First-principles data

| formula | symmetry | case | theory | remark | result | expt. |
|---|---|---|---|---|---|---|
| ordered Sn0.5Ge0.125Si0.375 | Pmm2 | - | PBEsol | - | formation energy per atom 0.15 eV/atom | - |
| niobium disulfide | - | Va_Nb^{×} in a sheet, Nb-rich environment, 36 atoms per supercell | PET-OMat-S (machine-learned potential) | - | defect formation enthalpy ΔH_f 5.49 eV | - |
| CdFeBr4 | C2/m | sheet, 1 layer | LDA | - | magnetic moment 0.67 μ_B/atom | - |
| body-centered cubic vanadium(110) slab | - | 12.7 Å thick | PBE | - | E_surf 2.37 J m⁻² | V (bcc, Im-3m): mean surface energy = 2.5 J/m² |
| HfWVC3 | P3m1 | (11-20) surface, 9.4 Å film | PBE | - | E_surf 2.69 J m⁻² | - |
| ordered Hf0.25Zr0.5Ti0.25O2 | P2 | F_O (site 2 of 4), substituted fraction x = 1/32 | r2SCAN | - | ΔE_sub 0.36 eV | - |
| tantalum pentoxide(001) slab | C2/m | 10.3 Å thick | PBEsol | - | electron affinity (EA) 4.27 eV | Ta2O5 (phase not stated): electron affinity = 3.3 eV |
| Al2GaEuAs(11-20) slab | P3m1 | 6.3 Å thick | PBEsol | - | max. atomic spin moment m_s 6.759 μ_B | - |
| Ge2SSe | P21/m | sheet, 3 layers | LDA | doubtful | conduction-band effective mass 0.31 m0 | - |
| SnSi2C3 | P3m1 | C_Si^{×} (site 2 of 2), 54-atom supercell, elemental reference states | PW91 | doubtful: it includes the strain energy of another functional's geometry | defect formation enthalpy ΔH_f 4.09 eV | - |
| In3PAs2 | P3m1 | As_In^{×} (next to 3 As and 1 P), 24-atom supercell, elemental reference states | PBE | doubtful | defect formation enthalpy ΔH_f 1.49 eV | - |
| Ag4BC3 | P-6m2 | - | PBEsol | doubtful: the cell and its end members may not have kept one structure | mixing energy relative to AgB and AgC in the P63/mmc structure -62.60 meV atom⁻¹ | - |
| ordered Hf0.5Zr0.5O2(110) slab | I4_1/a | 5.4 Å thick | PBEsol | - | electron affinity (EA) 2.38 eV | - |
| ScGaAl2O6 | R3 | - | HSE06 | - | calculated largest E_g near the Fermi energy 6.607 eV; calculated energy separation between the highest filled and lowest empty states 6.607 eV | - |
| Nb2CAl | R-3m | - | r2SCAN | - | D(E) averaged from about 0.4 eV below to about 0.4 eV above E_F 0.543 states/eV per atom | - |
| CoAl2O4 | Fd-3m | Mn substituting for Co, 1 in 4 | PBEsol | - | a 8.136 Å; average bond length at the dopant site (4 nearest neighbors) 1.990 Å; relative variation of the volume per atom 0.946 % | - |
| Ni3W2Si(10-10) slab | P6_3/mmc | 12.3 Å thick | r2SCAN | - | work function φ 4.77 eV | - |
| ordered In0.8Ga0.2Sb0.2As0.8 | Imm2 | - | PBEsol | - | V/N 28.1 Å³ per atom | - |
| MoSSe | P-3m1 | atomically thin sheet, layer count 3 | LDA | doubtful | valence band maximum below the vacuum level 5.54 eV | - |
| Cr3TaCN3 | P3m1 | Si substituting for C, 1 in 4 | PBEsol | - | a 2.784 Å; unit-cell parameter c 10.75 Å; average bond length at the dopant site (6 nearest neighbors) 2.309 Å; relative variation of the volume per atom 3.307 % | - |
| Ag2ReCl6 | R-3 | atomically thin sheet, layer count 2 | vdW-DF-C09 | - | electron affinity (EA) 5.62 eV | - |
| PtNiGeSi | P21/m | (010) surface, 7.2 Å film | PBEsol | - | work function φ 4.79 eV | - |
| zinc-blende indium phosphide | F-43m | - | GFN1-xTB (tight binding) | - | polycrystalline longitudinal elastic wave velocity v_l 4.716 km/s; isotropic aggregate V_S 2.331 km/s; Debye characteristic temperature from elastic data 260.8 K | longitudinal speed of sound = 5.13 km/s (zincblende, 300 K), transverse speed of sound = 3.103 km/s (zincblende, 300 K, one of two shear modes), Debye temperature = 321 K |
| GaS | R-3m | sheet, 2 layers | LDA | - | cleaving energy 0.14 J m⁻² | - |
| ordered Ga0.5Al0.5Sb0.5As0.5 | I2_12_12_1 | - | WC | doubtful: it includes the strain energy of another functional's geometry | mixing energy relative to GaAlSb2 and GaAlAs2 in the P-4m2 structure 14.37 meV atom⁻¹ | - |
| LuGa3 | Pm-3m | neutral Ga-on-Lu antisite, 32-atom cell | PBEsol+D3(BJ) | doubtful | D(E) averaged from about 0.4 eV below to about 0.4 eV above E_F 0.356 states/eV per atom | - |
| LuOF | R-3m | (0001) surface, 12.4 Å film | PBEsol+D3(BJ) | - | valence band maximum below the vacuum level 6.49 eV | - |
| EuO | Fm-3m | - | PBEsol | - | V/N 15.3 Å³ per atom | volume = 17.01 Å³/atom (diffraction) |
| ordered InSe0.5S0.5(100) slab | Pmn2_1 | 6.1 Å thick | LDA | doubtful: it includes the strain energy of another functional's geometry | E_surf 0.69 J m⁻² | - |
| MoPtTe4 | P-6m2 | Pt_Te^{×} (next to 3 Mo), 24-atom simulation cell | rev-vdW-DF2 | - | D(E) averaged from about 0.4 eV below to about 0.4 eV above E_F 0.549 states/eV per atom | - |
| NbZrHf4C2N4 | Amm2 | - | PET-OMAD-S (machine-learned potential) | - | V/N 11.6 Å³ per atom | - |
| yttrium niobate(001) slab | P2/c | 10.5 Å thick | HSE06@PBE | - | valence band maximum below the vacuum level 8.40 eV | - |